{"formula": "YTaO4", "sg": "P-4m2", "case": "at 12 GPa", "xc": "PBEsol", "lattice parameter along the a axis [Å]": 3.504, "lattice constant c [Å]": 5.182, "crystal density [g/cm^3]": 8.716, "average nearest-neighbour interatomic distance [Å]": 2.092, "shortest bond length from Ta to its first coordination sphere [Å]": 2.026, "longest center-to-vertex distance in the Ta coordination polyhedron [Å]": 2.199, "experiment": "YTaO4 (phase not stated) at ambient pressure: density 7.5 g/cm³ (Nb-activated phosphor)"}
{"formula": "tetragonal calcium titanium trioxide", "sg": "P4mm, no. 99", "xc": "PBE", "computed band-gap energy [eV]": 2.30, "experiment": "CaTiO3 (Pnma): band gap 3.62 eV"}
{"formula": "hexagonal scandium(III) nitride", "sg": "P6̄m2, no. 187", "xc": "PBE", "total energy with respect to the NaCl-type structure [meV atom⁻¹]": 516.8}
{"formula": "orthorhombic Sn₃C₂", "sg": "Imm2, no. 44", "xc": "rev-vdW-DF2", "electronic density of states near the Fermi level (within about 0.2 eV) [states/eV per atom]": 0.431}
{"formula": "rhombohedral YAgOS", "sg": "R3m, no. 160", "xc": "PBE", "conduction-band effective mass [m₀]": 0.27}
{"formula": "MnFe2Ni3", "sg": "C2/m", "xc": "PBEsol", "lattice parameter along the a axis [Å]": 12.80, "unit-cell parameter b [Å]": 2.446, "lattice constant c [Å]": 4.314, "crystal density [g/cm^3]": 8.931, "average nearest-neighbour interatomic distance [Å]": 2.446, "β angle of the conventional unit cell [degrees]": 109.3}
{"formula": "rock-salt scandium monophosphide", "sg": "Fm3̄m, no. 225", "xc": "LDA", "V/N [A^3/atom]": 17.6, "experiment": "volume 18.74 Å³/atom (diffraction)"}
{"formula": "rhombohedral tungsten(IV) sulfide", "case": "ε_[112̄0] = -0.8%, uniaxial", "xc": "PBE+D3(BJ)", "lattice parameter along the a axis [Å]": 3.155, "lattice constant c [Å]": 18.14, "crystal density [g/cm^3]": 7.942, "average nearest-neighbour interatomic distance [Å]": 2.403, "shortest bond length from W to its first coordination sphere [Å]": 2.403, "longest center-to-vertex distance in the W coordination polyhedron [Å]": 2.410, "experiment": "unstrained WS2 (3R, R3m): a = 3.162, c = 18.35 Å, density 7.73 g/cm³"}
{"formula": "orthorhombic FePdPt₂", "sg": "Pmmm, no. 47", "case": "under +1.5% shear between [010] and [100]", "xc": "PBEsol", "net magnetization [μB/atom]": 0.00}
{"formula": "monoclinic TiNbN₂", "sg": "P2/m, no. 10", "case": "(001) biaxial strain, ε = -0.8%", "xc": "LDA", "lattice parameter along the a axis [Å]": 5.219, "unit-cell parameter b [Å]": 2.981, "lattice constant c [Å]": 7.434, "crystal density [g/cm^3]": 7.271, "average nearest-neighbour interatomic distance [Å]": 2.101, "shortest bond length from Ti to its first coordination sphere [Å]": 2.072}
{"formula": "trigonal Sc₃YIn₂Ga₃Sb₉", "sg": "P31m, no. 157", "xc": "PBEsol", "formation energy [eV atom⁻¹]": -0.31}
{"formula": "V2SeTe3", "sg": "P-3m1", "xc": "PBE+D3(BJ)", "V/N [A^3/atom]": 22.7}
{"formula": "Sr2OF2", "sg": "Cmmm", "xc": "PBEsol", "V/N [A^3/atom]": 16.7}
{"formula": "CdSnSiGeO7", "sg": "P1", "case": "-1.2% uniaxial strain along [010]", "xc": "r2SCAN", "total energy per atom referenced to zero strain [meV atom⁻¹]": 0.779, "uniaxial stress σ (positive in tension) [GPa]": -1.615}
{"formula": "monoclinic WMoN₃F₃", "sg": "Cm, no. 8", "case": "biaxially strained by +2.4% in the (100) plane, cell otherwise fixed", "xc": "PBEsol", "electronic density of states near the Fermi level (within about 0.2 eV) [states/eV per atom]": 0.395, "total energy per atom referenced to zero strain [meV atom⁻¹]": 12.65, "mean in-plane stress σ∥ (positive = tensile) [GPa]": 5.578}
{"formula": "tetragonal Th₂Cu", "sg": "I4/mcm, no. 140", "xc": "MACE-MPA-0 (machine-learned potential)", "shear modulus (VRH average) [GPa]": 21.72, "Young's modulus E in the Hill approximation [GPa]": 58.71, "elastic stiffness c11 [GPa]": 93.79, "elastic stiffness c12 [GPa]": 65.60, "elastic stiffness c13 [GPa]": 49.25, "elastic stiffness c33 [GPa]": 83.70}